crystal, symmetry, case, functional, remark, result, observed
In2AlGa3Se6, Cm, -, PET-OMAD-S+D3(BJ) (machine-learned potential), -, formation energy per atom -0.48 eV per atom, -
RhPt2Zn, Cmmm, -, r2SCAN+SOC, -, electronic DOS in a window of about ±0.4 eV centered on the Fermi energy 0.723 states/eV per atom, -
MgCu2SiSe4, Pmn2_1, "C_Si center, on 1 of 4 sublattice sites", HSE06, -, substitution energy 4.31 eV, -
1T-NbTe2, P-3m1, "Ti substituting for Nb, 1 in 9", HSE06+D3(BJ), -, electronic DOS in a window of about ±0.4 eV centered on the Fermi energy 0.487 states/eV per atom, -
HfZrSn2S8, C2/m, "Se_S center (next to 1 Hf, 1 Sn and 1 Zr), on 1 of 16 sublattice sites", HSE06@PBE, -, theoretical largest gap near EF 1.019 eV; theoretical energy gap between occupied and unoccupied states 1.019 eV, -
Sn2GeSi4C3, Cm, -, HSE12, -, electronic DOS in a window of about ±0.4 eV centered on the Fermi energy 0.116 states/eV per atom, -
RbLiWO4, I-4, -, SG4, -, theoretical lowest direct band-gap energy E_dir 5.030 eV, -
Fe5Co3(100) surface, I4/mmm, film 4.0 angstroms in thickness, PBEsol+DMFT, -, maximum dynamically screened moment of a d shell in the paramagnetic state 2.573 Bohr magnetons; largest unscreened (instantaneous) d-shell local moment 2.782 Bohr magnetons, -
Rh3Si, I4/mcm, "Al substituting for Si, 1 in 8", HSE06, -, electronic DOS in a window of about ±0.4 eV centered on the Fermi energy 0.574 states/eV per atom, -
Mg3RhPt2, P-3m1, "neutral V_Pt center (site 2 of 3), 48-atom cell, μi = μi(pure element)", PET-OMAD-S (machine-learned potential), -, defect formation enthalpy ΔHf 1.53 eV, -
MgZnSe2(010) surface, Pmc2_1, film 21.3 angstroms in thickness, r2SCAN+D3(BJ)+SOC, -, ionization potential 6.05 eV, -
Sc4S3, Cmmm, -, r2SCAN, -, electronic DOS in a window of about ±0.4 eV centered on the Fermi energy 0.528 states/eV per atom, -
zircon-type lutetium orthovanadate, -, "Br_O center, on 1 of 24 sublattice sites", HSE06, -, theoretical largest gap near EF 2.706 eV; theoretical energy gap between occupied and unoccupied states 2.706 eV; net spin magnetisation per cell 1 Bohr magnetons; largest local spin magnetic moment μ_spin 0.752 Bohr magnetons, undoped LuVO4 (I41/amd): band gap 3.76 eV (optical absorption)
BaCa2P2(10-11) surface, P-3m1, film 10.8 angstroms in thickness, PBEsol, -, theoretical lowest direct band-gap energy E_dir 1.486 eV, -
Pt3Ag2(10-11) surface, R-3m, film 7.2 angstroms in thickness, HSE06, doubtful: it includes the strain energy of another functional's geometry, E_surf 1.59 J m⁻², -
SnPtS4, P2/m, -, r2SCAN+D3(BJ), -, hole effective mass (harmonic mean over directions) 0.863 mₑ; enthalpy of mixing ΔH_mix from the P-3m1 end members SnS2 and PtS2 -15.05 meV/atom, -
TiV2N, P4/nmm, "neutral N vacancy, 32-atom cell, from the pure elements", r2SCAN, -, defect formation enthalpy ΔHf 3.96 eV, -
In3GaAl2N6, R3, "neutral In vacancy, 24-atom cell, from the pure elements", PBEsol, -, defect formation enthalpy ΔHf 6.20 eV, -
RbMoTeO6(11-20) surface, P312, film 10.7 angstroms in thickness, HSE06, -, theoretical VBM–CBM gap 3.80 eV, -
boron monoselenide, Fmm2, "nanosheet, 3L", HSE06+D3, -, theoretical lowest direct band-gap energy E_dir 3.873 eV, -
TiCoSi, P4/nmm, "neutral Co-on-Si antisite, 24-atom cell", HSE06, -, electronic DOS in a window of about ±0.4 eV centered on the Fermi energy 0.515 states/eV per atom, -
La3Co3Sb(0001) surface, P6_3/m, film 4.2 angstroms in thickness, r2SCAN, -, vacuum work function 2.59 eV, -
LuOH, R-3m, -, r2SCAN+rVV10, -, me* 0.71 mₑ, -
Rh6SnSb, Fm-3m, "In_Sn center, on 1 of 4 sublattice sites", PBEsol, -, electronic DOS in a window of about ±0.4 eV centered on the Fermi energy 1.012 states/eV per atom, -